We ran RPBE on anti-Ruddlesden-Popper Sr4Sb2O in I4/mmm and found that its K_0 is 40 GPa.
We ran Tersoff (force field) on SiGe in Cm and found that its K_0 is 86 GPa.
We ran PET-OMat-S (machine-learned potential) on Y2Pt2SiTe in R3m and found that its K_0 is 87 GPa.
Measurements on TiO2 (rutile, P42/mnm) find a bulk modulus of 215.5 GPa (adiabatic, ultrasonic). We ran PET-MAD-S 1.6+D3(BJ) (machine-learned potential) on pyrite TiO2 and found that its K_0 is 268 GPa.
When YScIn2N4 in Imma (Imma ordering, 62% unlike pairs) is calculated with MACE-MPA-0 (machine-learned potential), the K_0 is 159 GPa.
When Ge (Fd-3m) is measured, the bulk modulus is 77.2 GPa. We ran DFT-PBEsol on Ge-I and found that its K_0 is 68 GPa.
Experiment gives GeSe0.5Te0.5 (alloy, R3m) at ambient pressure a bulk modulus of 43 GPa (synchrotron powder XRD in a diamond anvil cell). We ran PET-OMat-S (machine-learned potential) on ordered GeSe0.5Te0.5 in P4/mmm (pressurized to 1.5 GPa) and found that its K_0 is 55 GPa.
When InGa3Al2P6 in P3m1 is calculated with PET-OMAD-S (machine-learned potential), the K_0 is 77 GPa.
We ran PET-OMat-S (machine-learned potential) on SrCaO2 in P4/mmm and found that its K_0 is 92 GPa.
When MgTeO4 in Cmcm is calculated with DFT-PBEsol, the K_0 is 56 GPa.
In experiments on CoAl (Pm-3m), the bulk modulus is 162 GPa (CsCl type). When B2 CoAl in Pm-3m is calculated with AM05, the K_0 is 196 GPa.
We ran DFT-PBEsol on ZnScAlO4 in Imma (on the lattice of ZnGaAlO4) and found that its K_0 is 233 GPa.